Calculated properties

Al2WO6 (P312) | r2SCAN+rVV10 | volume 9 Å3/atom
BaSr2SiO5 (I4/mcm, No. 140) | r²SCAN | volume 15 Å3/atom
Tc5ZnGa3Si6 (P-1, No. 2) | r²SCAN | volume 13 Å3/atom
Pd3ZnIn2 (P4/mmm, No. 123) | r²SCAN | volume 16 Å3/atom
TiTaH4 (I41/amd) | r²SCAN | volume 7 Å3/atom
Na5HfNb3O12 (P3) | r²SCAN | volume 12 Å3/atom
Th3P4-type Th3Sb4 | r²SCAN | volume 30 Å3/atom; vs experiment: volume = 29.51 Å³/atom (diffraction)
La2SeF4 (R-3m, No. 166) | r²SCAN | volume 17 Å3/atom
CaZrF6 (calcium zirconium hexafluoride) (P-1, No. 2) | r²SCAN | volume 12 Å3/atom
K2CdO2 (Pbcn, No. 60) | r²SCAN | volume 19 Å3/atom; vs experiment: volume = 19.20 Å³/atom (diffraction)
Li2CaHg (Fm-3m) | r2SCAN+rVV10 | volume 21 Å3/atom
CaGeSi (I4_1md, No. 109) | PBEsol | volume 21 Å3/atom
CeFePN (P4/nmm, No. 129) | r²SCAN | volume 14 Å3/atom
HfNbCo3Ga (R3m) | r²SCAN | volume 14 Å3/atom
WC-type ZrS (P-6m2) | r²SCAN | volume 18 Å3/atom; vs experiment: ZrS (P4/nmm): volume = 19.88 Å³/atom (diffraction)
NaAsF6 (sodium hexafluoroarsenate(V)) (R-3, No. 148) | PBE0 | volume 16 Å3/atom
MgZnSi (P4/nmm, No. 129) | r²SCAN | volume 17 Å3/atom
NaIBr2 (R-3m, No. 166) | r2SCANh | volume 37 Å3/atom
Cs2AlH5 (P4/mmm, No. 123) | B3LYP | volume 21 Å3/atom
Sc3Rh2Ir (P-3m1) | r²SCAN | volume 17 Å3/atom
LiPN2 (I-42d) | r2SCAN+rVV10 | volume 9 Å3/atom; vs experiment: volume = 9.31 Å³/atom (diffraction)
W4SnB2 (I4/mcm) | r²SCAN | volume 15 Å3/atom
NaBaSi2O6 (P4/mmm, No. 123) | r²SCAN | volume 10 Å3/atom
Cs2HfF6 (P-3m1) | PBE0 | volume 21 Å3/atom; vs experiment: volume = 19.65 Å³/atom (diffraction)